{"compound": "Ge3N4", "space_group": "I-43d", "method": "DFT (PBEsol)", "bulk modulus [GPa]": 188, "measured": "Ge3N4 (Fd-3m): bulk modulus 295 GPa (powder, high-pressure equation of state)"}
{"compound": "Hf2NS", "space_group": "P4/mmm", "method": "PET-OMAD-S (machine-learned potential)", "bulk modulus [GPa]": 188}
{"compound": "CoNi3", "space_group": "Cmmm", "method": "MACE-MPA-0 (machine-learned potential)", "bulk modulus [GPa]": 218}
{"compound": "ScCo4Al8", "space_group": "I4/mmm", "method": "PET-OMat-S (machine-learned potential)", "bulk modulus [GPa]": 128}
{"compound": "In2GaP3", "space_group": "P3m1", "method": "GFN1-xTB (tight binding)", "bulk modulus [GPa]": 70}
{"compound": "InAlO3", "space_group": "Pm-3m", "method": "DFT (PBE)", "bulk modulus [GPa]": 179}
{"compound": "AlB4N5", "space_group": "R3m", "method": "GFN1-xTB (tight binding)", "bulk modulus [GPa]": 292}
{"compound": "Sn4Se5S3", "space_group": "Cm", "method": "PBE+D3(BJ)", "bulk modulus [GPa]": 34}